tetragonal LiH2N: theory against experiment

Lattice constant c
- calculated, PBEsol: 10.24 Å
- calculated, r2SCAN: 10.22 Å
- lab: 10.22 Å (tetragonal)
- lab: 10.226 Å (diffraction)
- lab: 10.256 Å (tetragonal)

Lattice constant a
- calculated, r2SCAN: 4.912 Å
- calculated, PBEsol: 4.904 Å
- lab: 5.032 Å (α, tetragonal)
- lab: 5.01 Å (tetragonal)
- lab: 5.034 Å (tetragonal)

Formation energy
- calculated, r2SCAN+rVV10: -0.587 eV/atom
- calculated, PBEsol: -0.577 eV/atom
- calculated, r2SCAN: -0.563 eV/atom
- calculated, HSE06: -0.533 eV/atom
- calculated, PBEsol+SOC: -0.56 eV/atom
- calculated, r2SCAN+D4: -0.584 eV/atom
- calculated, MACE-MPA-0 (machine-learned potential): -0.602 eV/atom
- calculated, PBE: -0.501 eV/atom
- lab: -179.5 kJ/mol, or -0.4651 eV/atom (formation enthalpy, powder, 298.15 K, National Bureau of Standards selected thermochemical value)